We ran HSE on marcasite-type RuAs2 and found that its static k value is 27.
When CuMgGaSe3 (space group Cm) is calculated with r2SCAN+rVV10, the rigidity modulus is 23 GPa and the elastic modulus (E) is 62 GPa.
When a MgZnPtO4(110) slab (space group Imma) is calculated with r²SCAN, the surface energy σ is 1.7 J m-2.
When Zn2TeS (space group Cm) is calculated with HSEsol (remark: without LO-TO splitting), the ω_max(Γ) is 314 1/cm.
When ordered Sr0.25Ca0.75O (space group C2/m) is calculated with r²SCAN, the rigidity modulus is 74 GPa and the elastic modulus (E) is 180 GPa.
We ran r²SCAN on TiTa6W5 (space group Immm) and found that its theoretical density is 16.81 g/cc, its energy above the convex hull of competing phases is 13 meV/atom, its atomisation energy per atom is 7.77 eV per atom and its density of states at the Fermi energy is 0.80 per eV per atom.
We ran r2SCAN, with independent particles on Y3Ir3Al (space group Cmcm) and found that its film extinction coefficient at 365 nm is 2.49 and its optical constant n of the film at a wavelength of 365 nm is 2.57.
When CsCOF3 (space group P21/c) is calculated with HSE06+D3, the net spin moment is 0.0 μB/atom.
When D03 Fe3Ge is calculated with r²SCAN, the hyperbolic window width ΔE is 0.00 eV, the chroma C* is 9, the lightness index L* is 82.1, the a* (CIE 1976 L*a*b*) is -2, the yellowness (b*) is 9 and the lowest principal plasma energy is 6.18 eV.
When MoPd7 (space group Fm-3m) is calculated with r²SCAN, the B0 is 197 GPa.
We ran HSE on YSc3O6 (space group Ia-3) and found that its calculated band gap is 5.4 eV.
When Cu2Sb-type MnAlGe (space group P4/nmm) is calculated with r²SCAN, the theoretical density is 5.76 g/cc, the energy above the convex hull of competing phases is 20 meV/atom, the atomisation energy per atom is 3.76 eV per atom and the density of states at the Fermi energy is 0.31 per eV per atom. When it is measured, the density is 5.65 g/cm³ (tetragonal).
We ran r2SCAN+rVV10 on ordered ReSe1.5S0.5 (space group P-1) and found that its theoretical density is 8.72 g/cc, its energy above the convex hull of competing phases is -4 meV/atom and its atomisation energy per atom is 5.05 eV per atom.
We ran r²SCAN on PrRuAl4 (space group Pmma) (remark: 4f levels left out) and found that its calculated band gap is 0.0 eV.
When A15 Mo3Ge is calculated with r2SCAN, for the best-conducting or the mean polarisation (remark: above a zero of ε1 at 1.32 eV that is too damped to count), the lowest plasmon excitation energy (polarization-averaged or polarized along the best-conducting direction) is 21.95 eV.
We ran Boltzmann equation in PET-OMat, on a structure that the potential relaxed and DFT didn't on Y2O3 (space group Ia-3) (temperature: 300) and found that its fractional contribution of the wave-like channel to κph at T = 300 K from the BTE using a machine-learning potential (MLP) is 9.00 %, its fraction of the scattering of heat-carrying phonons arising from four-phonon (4ph) processes at 300 K in a Boltzmann transport calculation with a machine learning interatomic potential (MLIP) is 3.0 %, its cutoff MFP giving half of the total lattice thermal conductivity at 300 K by the BTE with a machine-learned force field is 111.6 nm, its κph(300 K) along a from Boltzmann transport with a machine-learned force field is 11.23 W/(m K), its lattice thermal conductivity along the b axis at 300 K from the Boltzmann transport equation with a machine-learning potential is 11.23 W/(m K) and its lattice thermal conductivity along [001] at 300 K obtained by solving the BTE with MLIP force constants is 11.23 W/(m K). In the lab, it shows a thermal conductivity of 13.4 W/(m K) (cubic, single crystal) and a thermal conductivity of 14.8 W/(m K) (polycrystal, 99.99% dense, 295 K, laser flash).